HSEsol gives epsilon-indium monoselenide [P-6m2, #187] a theoretical energy band gap of 1.04 eV. Experiment gives it a band gap of 1.31 eV (4 K, near-band-edge photoluminescence peak).
HSE06 predicts that CuAsS [P-3m1, #164] has a theoretical energy band gap of 0.00 eV.
LDA predicts that TiMoPtAl intermetallic [Pmmm, #47] has a theoretical energy band gap of 0.00 eV.
HSE06 gives YScGe2O7 [C2] (-2.4% biaxial strain in the (001) plane, other dimensions held) a theoretical energy band gap of 6.23 eV.
vdW-DF-cx predicts that IrPt2Al2 [P-3m1] has a theoretical energy band gap of 0.00 eV.
r2SCAN predicts that SrInClBr2 [P21/m, #11] (-1.2% isotropic strain within the (001) plane) has a theoretical energy band gap of 3.20 eV.
optPBE-vdW predicts that La2Pd2PSbO2 [P4mm, #99] (with the lattice vectors of La2Pd2PAsO2) has a theoretical energy band gap of 0.00 eV.
HSE06+D3(BJ) gives Hf2TiSe3Te3 [P3m1, #156] (+4.5% strain applied along the [11-20] axis) a theoretical energy band gap of 0.00 eV.
HSE06 gives Hg4O2TeS [Cm, #8] a theoretical energy band gap of 0.00 eV.
HSEsol+SOC gives InGa3P3Sb [P3m1] (-1.6% biaxial strain in the (11-20) plane) (remark: doubtful: so small a gap may close between the k-points) a theoretical energy band gap of 0.08 eV.
PBEsol predicts that Na3MoO3F3 [R3, #146] has a theoretical energy band gap of 4.01 eV.
HSE06+D3(BJ) predicts that NS2 [Im-3, #204] has a theoretical energy band gap of 0.82 eV.